Calculated properties

## CaBi2O4 (Imma), Sb_Bi (4-fold site), sublattice concentration 1/8
HSE06@PBE results
calculated maximum gap around the Fermi energy: 2.582 eV
calculated ε(lowest unoccupied) − ε(highest occupied): 2.582 eV

## zinc-blende gallium(III) nitride (F-43m), O_N, sublattice concentration 1/16
r²SCAN results
calculated maximum gap around the Fermi energy: 1.642 eV
calculated ε(lowest unoccupied) − ε(highest occupied): 0.000 eV
experiment: undoped GaN (cubic, F-43m): band gap 3.3 eV

## wurtzite tin carbide
r²SCANh results
calculated maximum gap around the Fermi energy: 1.630 eV
calculated ε(lowest unoccupied) − ε(highest occupied): 1.630 eV

## cadmium(II) sulfide (I-4m2), (001) biaxial strain, ε∥ = +2%
r²SCANh results
calculated maximum gap around the Fermi energy: 1.952 eV
calculated ε(lowest unoccupied) − ε(highest occupied): 1.952 eV
experiment: unstrained CdS (P63mc): band gap 2.5 eV

## InGa3GeO8 (P1), neutral O vacancy (site 2 of 8), 26-atom cell
HSE06@PBE results
calculated maximum gap around the Fermi energy: 3.034 eV
calculated ε(lowest unoccupied) − ε(highest occupied): 3.034 eV

## sodium perrhenate (C2/c)
PBE results
calculated maximum gap around the Fermi energy: 3.591 eV
calculated ε(lowest unoccupied) − ε(highest occupied): 3.591 eV

## potassium palladium(II) chloride (P4/mmm)
r²SCAN results
calculated maximum gap around the Fermi energy: 2.334 eV
calculated ε(lowest unoccupied) − ε(highest occupied): 1.679 eV
experiment: optical gap 1.83 eV (single crystal, 8 K, optical absorption)

## GeSiS4 (I-4), P_S, sublattice concentration 1/20
HSE06@PBE results
remark: doubtful
calculated maximum gap around the Fermi energy: 1.720 eV

## NaLiTa2O6 (R3), W substituting for Ta (site 2 of 2), 1 in 8
HSE06 results
calculated maximum gap around the Fermi energy: 3.677 eV
calculated ε(lowest unoccupied) − ε(highest occupied): 0.000 eV

## MgZn5O6 (R3), Al substituting for Zn (site 1 of 3), 1 in 20
LDA results
calculated maximum gap around the Fermi energy: 1.199 eV
calculated ε(lowest unoccupied) − ε(highest occupied): 0.000 eV

## MgAl2S4 (Pnma), neutral Mg vacancy, 28-atom cell
r²SCAN0 results
remark: doubtful: the moment doesn't fit the electron count, so bands are partly filled on this k-mesh
calculated maximum gap around the Fermi energy: 3.575 eV
calculated ε(lowest unoccupied) − ε(highest occupied): 0.000 eV
total spin moment ms of the cell: 1 μB
max. atomic spin moment ms: 0.239 μB
experiment: undoped MgAl2S4 (Pnma): band gap 4.33 eV (single crystal, 13 K, optical absorption)

## aluminum monoselenide (C2/m)
HSE06 results
calculated maximum gap around the Fermi energy: 1.991 eV
calculated ε(lowest unoccupied) − ε(highest occupied): 1.991 eV

## LaYNb2O8 (C2)
HSE06@PBE results
calculated maximum gap around the Fermi energy: 5.754 eV
calculated ε(lowest unoccupied) − ε(highest occupied): 5.754 eV

## Mg4SnSi3N8 (C2), Al_Si (site 2 of 2), sublattice concentration 1/6
PBE results
calculated maximum gap around the Fermi energy: 2.649 eV
calculated ε(lowest unoccupied) − ε(highest occupied): 0.000 eV

## In3GaSe3S (P3m1), Hg_Ga, biaxially strained by -1.6% in the ordered crystal's own (0001) plane, 1 out of 4
PBE+D3 results
calculated maximum gap around the Fermi energy: 0.696 eV
calculated ε(lowest unoccupied) − ε(highest occupied): 0.000 eV

## Ge3Si3N8 (R3), V_N^{×} (next to 3 Si), 28 atoms per supercell
PBE+D3(BJ) results
calculated maximum gap around the Fermi energy: 1.650 eV
calculated ε(lowest unoccupied) − ε(highest occupied): 0.000 eV

## tin(IV) sulfide, V_S^{×} in a sheet, 36 atoms per supercell
HSE06 results
calculated maximum gap around the Fermi energy: 1.406 eV
calculated ε(lowest unoccupied) − ε(highest occupied): 1.406 eV

## SnGe3Si2N8 (Pm)
PBEsol results
calculated maximum gap around the Fermi energy: 2.191 eV
calculated ε(lowest unoccupied) − ε(highest occupied): 2.191 eV

## SnSi4C5 (I-4), Sn_C^{×} (next to 4 Si), 40 atoms per supercell
PBE0@PBE results
calculated maximum gap around the Fermi energy: 2.120 eV
calculated ε(lowest unoccupied) − ε(highest occupied): 2.120 eV

## ScAlN2 (P3m1), Se_N (site 2 of 6), sublattice concentration 1/18
LDA results
calculated maximum gap around the Fermi energy: 2.648 eV
calculated ε(lowest unoccupied) − ε(highest occupied): 0.000 eV

## GaB2AsSb2 (Cm), B_Ga^{×}, 30 atoms per supercell
HSE06@PBE results
calculated maximum gap around the Fermi energy: 1.099 eV
calculated ε(lowest unoccupied) − ε(highest occupied): 1.099 eV

## KNbO3 (Amm2), neutral Li interstitial, 30-atom cell
PBE results
calculated maximum gap around the Fermi energy: 1.900 eV
calculated ε(lowest unoccupied) − ε(highest occupied): 0.000 eV

## Sb2SeTe2 (P1), Se_i^{×}, 30 atoms per supercell
PBE0@PBE results
calculated maximum gap around the Fermi energy: 1.271 eV
calculated ε(lowest unoccupied) − ε(highest occupied): 1.271 eV
experiment: undoped Sb2SeTe2 (R-3m): band gap 0.34 eV (296 K, optical transmission)

## GaInO3 (R3c), Pb_In, 25% Pb-doped
PBEsol results
remark: doubtful: the moment doesn't fit the electron count, so bands are partly filled on this k-mesh
calculated maximum gap around the Fermi energy: 0.529 eV
calculated ε(lowest unoccupied) − ε(highest occupied): 0.000 eV
experiment: undoped GaInO3 (β-Ga2O3 type, C2/m): band gap 3.3 eV (approximate)